Simulation summary

We ran LDA on a mercury-for-silver substitution (Hg_Ag) in orthorhombic AgCNS (Pnnm) (1 out of 8) (remark: doubtful: the moment doesn't fit the electron count, so bands are partly filled on this k-mesh) and found that its calculated widest gap in the density of states around E_F is 1.284 eV and its calculated occupied-unoccupied gap is 0.000 eV. In the lab, AgCNS (C2/c) shows a band gap of 3.4 eV (powder, nanostructure, diffuse reflectance).